Simulation summary

orthorhombic Mg6Ir (Cmcm) by r2SCAN => volume 20.1 Å³ per atom
orthorhombic magnesium chromate (MgCrO4) (Cmcm) by r2SCAN+U => volume 12.1 Å³ per atom [measured: volume = 11.78 Å³/atom (diffraction)]